Simulation summary

Formula	Symmetry	System	Method	Remark	Result	lab value
Al2AsSb	No. 115	-1.5% strain along [110], no Poisson relaxation	DD-PBE0	-	computed electronic band gap 1.12 eV	-
PdPtGe2S4Se2	No. 8	-	DFT (LDA)	doubtful	conduction-band effective mass 0.45 m0	-
La2InGaO6	R-3	-	DFT-PBEsol	-	minimum optical phonon frequency ω_min at the Γ point (imaginary modes negative) 36.58 cm^-1	-
zinc-blende SiGe	F-43m	+3.6% biaxial strain in the (111) plane, other dimensions held	WC	doubtful: the gap is so narrow that the bands may be crossed or inverted	computed direct gap E_g,dir 0.610 eV	-
YScIrNi	No. 216	-	SevenNet-l3i5 (machine-learned potential)	without LO-TO splitting	highest Γ-point phonon frequency 212 cm^-1	-
HgCd4Se4Te	Imm2	-	PET-OMAD-S (machine-learned potential)	-	atomic volume 29.4 Å3/atom	-
NiAs-type barium monoxide	-	+2.4% axial strain in the [1-100] direction	PBEsol+D3(BJ)+SOC	without LO-TO splitting	highest Γ-point phonon frequency 438 cm^-1	unstrained BaO (Fm-3m): highest zone-centre phonon 146 cm⁻¹ (infrared TO mode)
BaZrN2	No. 129	-	DFT-r2SCAN	without LO-TO splitting	highest Γ-point phonon frequency 713 cm^-1	-
Zr2Ta2CoIrSi4	C222	-	DFT-r2SCAN	doubtful	ΔH_f -0.50 eV per atom	-
strontium molybdate(VI)	No. 63	-	MN12-SX	-	computed electronic band gap 5.64 eV	-
Zn2Ge2P2SbAs	P1	-	DFT-HSE06	-	highest Γ-point phonon frequency of the simulation cell 375.7 cm^-1; excess enthalpy over a mechanical mixture of Cc ZnGePAs and Cc ZnGePSb 11.54 meV/atom	-
CuHg2AlSe4	No. 121	-	r2SCAN+SOC	-	atomic volume 25.2 Å3/atom	-